Simulation summary

When HfSiO4 (amorphous) is measured, the band gap is 6.0 eV. HfSiO4 (space group Cmmm) was studied in GW (G₀W₀@PBE), where its calculated band gap E_g equals 3.85 eV.

Experimentally, unstrained In4Se3 (Pnnm) has a band gap of 0.65 eV. Within HSE03, orthorhombic In4Se3 (space group Pnnm) ((001) biaxial strain, ε = +3.6%) is found to have a calculated band gap E_g of 0.44 eV.

Within RPBE, an atomically thin sheet of MoNbS4 is found to have a calculated band gap E_g of 0.00 eV.

When Si0.5Ge0.5 (alloy, amorphous) is measured, the optical gap is 1.45 eV (film, hydrogenated a-Si,Ge:H, about 50 at.% Ge, glow discharge, Tauc plot). Within GGA-PBE, rhombohedral ordered Si0.5Ge0.5 (space group R-3m) (+2% (0001) biaxial strain, out-of-plane dimension fixed) is found to have a calculated band gap E_g of 0.15 eV.

Within GW (G₀W₀@PBE), trigonal Ge2SbScSe5 (space group P3m1) is found to have a calculated band gap E_g of 0.89 eV.

In the lab, Cr2CuS4 (spinel, Fd-3m) at ambient pressure shows a band gap of 0 eV (metallic, no gap). Within HSEsol, spinel Cr2CuS4 (pressure: 1.5 GPa) is found to have a calculated band gap E_g of 0.00 eV.

orthorhombic CN3Nb4 (space group Cmm2) was studied in SCAN, where its calculated band gap E_g equals 0.00 eV.

Within r²SCAN, thortveitite-type In2O7Si2 is found to have a calculated band gap E_g of 3.83 eV.

orthorhombic S4SnZr (space group Cmmm) was studied in DFT-LDA, where its calculated band gap E_g equals 0.00 eV.

orthorhombic Al2H8KTl (space group Cmmm) was studied in vdW-DF-cx, where its calculated band gap E_g equals 1.70 eV.

In experiments on SnS (Pnma), the band gap is 1.01 eV (powder, diffuse reflectance spectroscopy). β-SnS (space group Cmcm) was studied in DFT-LDA (remark: doubtful: so small a gap may close between the k-points), where its calculated band gap E_g equals 0.03 eV.

tetragonal AlO4Ta (space group P-4m2) was studied in DFT-LDA, where its calculated band gap E_g equals 3.06 eV.

Within DFT-LDA, Ag2MgHgAs2S6 (space group P1) is found to have a calculated band gap E_g of 0.98 eV.

Within PBE0, Li3BiSe3 (space group R3c) is found to have a calculated band gap E_g of 3.64 eV.

Measurements on HfO2 (phase not stated) find a band gap of 5.68 eV. HfO2 (space group P42/nmc) was studied in HSE, where its calculated band gap E_g equals 6.34 eV.

Measurements on AlSb (F-43m) find a band gap of 1.6 eV (sphalerite, 298 K). AlSb was studied in B3PW91, where its calculated band gap E_g equals 2.28 eV.